Calculated properties

Task: estimate the r2SCAN+rVV10 result for WHfO4 (Cmmm) (under 8 GPa pressure).
Answer: density of electronic states g(E) within roughly 0.2 eV on either side of the Fermi level 0.650 states/eV per atom

Q: What does DFT (PBEsol) give for LaAuSb2 (P4/nmm)?
A: The volume per atom is 25.3 Å3/atom.
Experimentally, LaAuSb2 (P4/nmm) has a volume of 25.66 Å³/atom (diffraction).

Task: estimate the r2SCAN meta-GGA result for niobium(V) oxide (P2/m).
Answer: volume per atom 13.8 Å3/atom
Measurements on Nb2O5 (C2/c) find a volume of 11.91 Å³/atom (diffraction).

Q: What does PET-OMAD-S (machine-learned potential) give for GaB2P3 (I-4m2)?
A: The lowest q = 0 optical phonon frequency ν_opt (minus sign if imaginary) is 130.7 cm^-1.

Q: What does PBE+D3(BJ) give for beta-antimony(III) telluride (C2/m) (under 2 GPa pressure)?
A: The unit cell dimension a is 14.94 Å, the unit-cell edge length b is 4.194 Å, the c is 9.357 Å, the crystal density is 7.111 g cm⁻³ and the ⟨d_NN⟩ is 2.893 Å.
When Sb2Te3 (R-3m) at ambient pressure is measured, the density is 6.49 g/cm³.

Q: What does DFT (PBEsol) give for NaAgO2 (C2/m) (sheared by +4.5% between the [010] and [100] axes)?
A: The ⟨d_NN⟩ is 2.092 Å, the shortest Na nearest-neighbour distance is 2.370 Å and the longest center-to-vertex distance in the Na coordination polyhedron is 2.451 Å.

Q: What does DFT (PBE) give for Ga2Al3P2As3 (Imm2) (biaxially strained by -3% in the (100) plane, cell otherwise fixed)?
A: The electron effective mass m* is 0.34 m_e.

Q: What does PET-MAD-S 1.6+D3(BJ) (machine-learned potential) give for WMoSe4 (P-6m2) (biaxially strained by +3% in the (0001) plane, cell otherwise fixed)?
A: The strain-induced change in total energy is 23.02 meV/atom and the average in-plane stress (tensile positive) is 5.665 GPa.

Task: estimate the DFT-LDA result for Ti2TaCu6Pt3 (Pmm2).
Answer: ΔE_f -0.18 eV per atom

Q: What does SevenNet-0 (machine-learned potential) give for Co3Sn2Te2 (R-3m)?
A: The lowest q = 0 optical phonon frequency ν_opt (minus sign if imaginary) is 49.91 cm^-1.

Q: What does DFT-LDA give for CuAlSSe (R3m) (-2.25% equibiaxial strain in (11-20))?
A: The volume per atom is 18.7 Å3/atom.

Task: estimate the DFT (PBE) result for BaPbTiSnO6 (F-43m) (+2.4% uniaxial strain along [001], other dimensions held).
Answer: strain-induced change in total energy 5.588 meV/atom and axial stress under uniaxial loading (tensile positive) 5.464 GPa